Calculated properties

At the TPSSh level, AlBP2 (#115) shows a theoretical bandgap of 1.3 eV. At the HSE06 hybrid DFT level, ordered Mg0.5Hg0.5Te (#115) (+1% equibiaxial strain in (001)) shows a cell length a of 4.670 Å, a lattice parameter c of 6.373 Å, a density ρ of 5.736 g/cm3, a ⟨d_NN⟩ of 2.816 Å, a minimum first-shell coordination distance d_min of Te of 2.804 Å and a maximum distance from Te to its first-shell neighbors of 2.850 Å. According to HSE06 hybrid DFT, PbSi2Ge2 (#8) has a volume of 25 Å^3/atom. According to DFT (PBEsol), Be2Cd2STe3 (#25) has an E_f of -0.4 eV/atom. At the HSE06 hybrid DFT level, Hf2Co (#164) (remark: doubtful) shows a theoretical bandgap of 0.0 eV. When Hf2Co (E9_3, Fd-3m) is measured, the band gap is 0 eV (a metal, no gap). According to SCAN, InAsO3 (#160) has an electron effective mass m* of 0.48 m0. At the HSEsol level, monoclinic gallium oxide (-4.5% equibiaxial strain in (001)) shows a theoretical bandgap of 4.3 eV. When unstrained Ga2O3 (C2/m) is measured, the band gap is 4.9 eV (bulk). At the HSE06 hybrid DFT level, In7P2As2Sb3 (#160) (uniaxial strain ∥ [0001]: +2.4%, transverse dimensions constant) shows a strain energy of 5.418 meV/atom and a uniaxial stress σ (positive in tension) of 2.245 GPa. At the SevenNet-l3i5 (machine-learned potential) level, W2InGaO8 (#44) shows a lowest zone-center optical phonon frequency (negative if imaginary) of 90.39 cm⁻¹. According to HSE06 hybrid DFT, LuNbSi (#129) (remark: without LO-TO splitting) has a highest-frequency Γ mode without LO–TO splitting of 327 cm⁻¹. According to r²SCAN+D3(BJ), Ca4BiTe2Br (I4/mmm) has an average electronic part of the relative permittivity of 6.469 and a directionally averaged long-wavelength refractive index of 2.543. According to DFT (PBEsol), Sr2ThCu2S5 (#12) has an electron effective mass m* of 0.50 m0. According to r2SCAN meta-GGA, CaLaPdAu (#216) has a near-Fermi-level density of states (DOS, window half-width ≈ 0.2 eV) of 0.592 states/eV per atom, a Fermi velocity averaged over the Fermi surface of 5.934 10⁵ m/s, an orientationally averaged unscreened plasma frequency of 4.861 eV and a direction-averaged resistivity scaling figure of merit (ρ_0λ) of 12.86 10⁻¹⁶ Ω m². At the r2SCAN meta-GGA level, zinc aluminate spinel (-1% equibiaxial strain in (001)) shows a κ_l,avg (300 K) of 31.12 W m⁻¹ K⁻¹, a lattice thermal conductivity κ_⊥ (normal to c) at room temperature of 31.13 W m⁻¹ K⁻¹, a lattice thermal conductivity κ_L along c at room temperature of 31.11 W m⁻¹ K⁻¹ and a mean κ_lat of the monoisotopic crystal at room temperature of 32.07 W m⁻¹ K⁻¹. In the lab, unstrained ZnAl2O4 (Fd-3m) shows a thermal conductivity of 27.3 W/(m K) (ceramic, 97.0% dense, xenon flash). At the DFT (PBEsol) level, SnHfO3 (#160) (-4.5% biaxial strain in (0001), no Poisson relaxation) (remark: without LO-TO splitting) shows a highest-frequency Γ mode without LO–TO splitting of 730 cm⁻¹. At the LDA+U level, LiBiTi2O6 (P4mm) (remark: doubtful: it relaxed to a cell whose proportions differ from the given one's by over 8%; without LO-TO splitting) shows a highest-frequency Γ mode without LO–TO splitting of 817 cm⁻¹. According to DFT (PBEsol), ScZnRhO4 (Imma) (+1.5% biaxial strain in the (100) plane, other dimensions held) (remark: doubtful) has an average electronic part of the relative permittivity of 6.234 and a directionally averaged long-wavelength refractive index of 2.497. According to r2SCAN meta-GGA, Ca3Te2Se (#71) (remark: without LO-TO splitting) has a highest-frequency Γ mode without LO–TO splitting of 196 cm⁻¹. At the r²SCAN+D3(BJ) level, InGaSb2Se2Te4 (#6) shows a near-Fermi-level density of states (DOS, window half-width ≈ 0.2 eV) of 0.133 states/eV per atom. According to DFT (PBEsol), Cd3MgS2Se2 (#156) has a theoretical bandgap of 1.0 eV. According to BEEF-vdW, Co4S3OCl4 (P3m1) (remark: doubtful) has an electron effective mass m* of 2.74 m0. At the DFT (PBEsol) level, Ba2CuO2F (R-3m) (remark: doubtful) shows a hole effective mass m_h* harmonically averaged over directions of 5.040 m0. According to r²SCAN-L, CsLi2F3 (I4/mmm) has a volume of 13 Å^3/atom. At the HSE06 hybrid DFT level, GdCuOSe (#129) shows a theoretical bandgap of 2.3 eV. According to HSE06 hybrid DFT, Hf2Ir (#140) (remark: without LO-TO splitting) has a highest-frequency Γ mode without LO–TO splitting of 196 cm⁻¹. At the r²SCAN+SOC level, HfZrV2Ge2 (#107) (keeping the HfZrNb2Ge2 lattice) shows a near-Fermi-level density of states (DOS, window half-width ≈ 0.2 eV) of 0.549 states/eV per atom. According to DFT (PBEsol), Mg4AgAl (I422) has a lowest zone-center optical phonon frequency (negative if imaginary) of 100.7 cm⁻¹, a phonon contribution to the basal-plane electrical resistivity at room temperature of 9.573 uOhm cm, a phonon resistivity ρ_ph parallel to c at room temperature of 10.09 uOhm cm, an EPC constant λ of 0.378 and a mean free path of electrons at room temperature of 12.47 nm. At the SevenNet-l3i5 (machine-learned potential) level, ordered GeS0.6Te0.4 (#12) (remark: without LO-TO splitting) shows a highest-frequency Γ mode without LO–TO splitting of 209 cm⁻¹. According to r2SCAN meta-GGA, TiPd3Si8 (Pm-3m) (on the lattice of NiPd3Si8) has a ⟨d_NN⟩ of 2.454 Å and a mean distance between the titanium site and the 8 closest atoms of 2.481 Å. According to OFR2, ordered AlP0.75As0.25 (#160) (-1% equibiaxial strain in (0001)) has a theoretical bandgap of 1.3 eV. At the SevenNet-0 (machine-learned potential) level, Si6CSn2Ge3 (#5) (+1.6% equibiaxial strain in (001)) shows a strain energy of 3.561 meV/atom and a mean in-plane normal stress in the tension-positive convention of 1.717 GPa. According to HSE06 hybrid DFT, yttrium pyrogermanate (Y2Ge2O7) (#12) (+1% equibiaxial strain in (001)) has a volume of 14 Å^3/atom. Experimentally, unstrained Y2Ge2O7 (P41212) has a volume of 13.02 Å³/atom (diffraction).